Ag4SiO4 (P42/n): theory against experiment

Lattice constant a
- calculated, DFT-HSE06: 7.372 Å
- calculated, DFT-r2SCAN: 7.416 Å
- measured: 7.317 Å (diffraction)

Lattice constant c
- calculated, DFT-r2SCAN: 4.757 Å
- calculated, DFT-HSE06: 5.025 Å
- measured: 4.96 Å (diffraction)

Volume
- calculated, DFT-HSE06: 15.17 Å³/atom
- calculated, DFT-PBEsol: 14.12 Å³/atom
- calculated, DFT-PBE: 15.2 Å³/atom
- calculated, SevenNet-l3i5 (machine-learned potential): 15.27 Å³/atom
- calculated, r2SCAN+rVV10: 14.18 Å³/atom
- calculated, DFT-r2SCAN: 14.53 Å³/atom
- calculated, HSEsol: 14.39 Å³/atom
- measured: 14.75 Å³/atom (diffraction)